At the evGW0 level, GeO2 (Pnma) shows a theoretical electronic band gap of 5.23 eV. In experiments on GeO2 (rutile, P42/mnm), the band gap is 4.6 eV.
At the GW (G0W0@HSE06) level, Na4CdO3 (P21/c) shows a theoretical electronic band gap of 3.83 eV.
At the r2SCANh level, Ba₃Lu₂Bi₂O₁₁ (R3̄m) shows a theoretical electronic band gap of 2.38 eV.
According to r2SCAN+rVV10, Bi2Pd4Se7 (C2/m) (no spin) has a theoretical electronic band gap of 0.00 eV.
According to HSE06, YTiRuO₆ (P3̄1c) has a theoretical electronic band gap of 2.60 eV.
According to r2SCAN, Li6TiSi (Pmn21) has a theoretical electronic band gap of 0.00 eV.
At the r2SCAN+rVV10 level, BiSc₂AlTe₅ (P6₃/mmc) shows a theoretical electronic band gap of 0.00 eV.
At the r2SCAN level, MnFe3C (Pm-3m) shows a theoretical electronic band gap of 0.00 eV.
At the r2SCAN level, R-niobium pentoxide shows a theoretical electronic band gap of 2.74 eV. As measured, Nb2O5 (amorphous) has a band gap of 3.4 eV.
At the r2SCAN+rVV10 level, PdScTe3 (P-6m2) (no spin) shows a theoretical electronic band gap of 0.00 eV.
At the r2SCAN level, BaZrWN₄ (P2₁/m) shows a theoretical electronic band gap of 2.05 eV.
At the B3LYP level, MgTa₂N₄ (Fd3̄m) shows a theoretical electronic band gap of 1.65 eV.
According to DD-RSH-CAM with spin-orbit coupling, MgGeO3 (R-3c) has a theoretical electronic band gap of 6.13 eV. Experiment gives MgGeO3 (Pbca) an optical gap of 5.68 eV (polycrystal, 295 K, diffuse reflectance).
According to r2SCANh, Sr₈Se₅S₂ (I4/mmm) has a theoretical electronic band gap of 0.86 eV.
At the r2SCAN+U level, Mn₄B₆PoO₁₂ (I4̄3m) shows a theoretical electronic band gap of 3.84 eV.
According to HSE06, beryllium hydride (BeH₂) (Pnma) has a theoretical electronic band gap of 7.16 eV.
According to HSE06 with spin-orbit coupling, TiNb2O6 (P42/mnm) has a theoretical electronic band gap of 0.69 eV.
According to HSE06 with spin-orbit coupling, Ag₁₂Au₄Te₇Se (R3) has a theoretical electronic band gap of 0.58 eV.
According to HSE06, Ba₃SrTi₂Tc₂O₁₂ (Pn3̄m) has a theoretical electronic band gap of 1.60 eV.
According to r2SCAN, Co₂Sn₅ (C2/c) has a theoretical electronic band gap of 0.00 eV.
At the HSE06 level, MgAl₂Se₄ (I4̄) shows a theoretical electronic band gap of 3.72 eV.
According to HSE06, Gd₂ZrO₅ (Cmcm) has a theoretical electronic band gap of 5.48 eV.
According to r2SCAN+rVV10, Y3ScCu4Ge2Si2 (Cmc21) has a theoretical electronic band gap of 0.00 eV.
According to HSE06, Cr₂WN₃ (P6₃/mmc) has a theoretical electronic band gap of 0.00 eV.
At the r2SCAN+rVV10 level, Sb₂B₄O₅F₈ (P1) shows a theoretical electronic band gap of 5.67 eV.
At the r2SCAN+U+rVV10 level, CoInTeO₅ (P1̄) shows a theoretical electronic band gap of 1.57 eV.
According to r2SCAN, Cd₂BeO₃ (Pca2₁) has a theoretical electronic band gap of 0.23 eV.
According to r2SCAN, ScTiPt2 (Pmmn) has a theoretical electronic band gap of 0.00 eV.
At the r2SCAN level, Mn2N (P42/mnm) shows a theoretical electronic band gap of 0.00 eV.
According to HSE06, ferric oxide (Fe₂O₃) (I2₁2₁2₁) has a theoretical electronic band gap of 2.48 eV. As measured, Fe2O3 (α, corundum type, R-3c) has a band gap of 2.1 eV.
According to r2SCAN, lanthanum dititanate (La₂Ti₂O₇) (Cmc2₁) has a theoretical electronic band gap of 3.29 eV. In the lab, La2Ti2O7 (monoclinic perovskite, P21) shows a band gap of 3.8 eV.
According to r2SCAN+D4, GeSb₄Se₄ (R3̄m) (remark: without spin-orbit coupling) has a theoretical electronic band gap of 0.00 eV.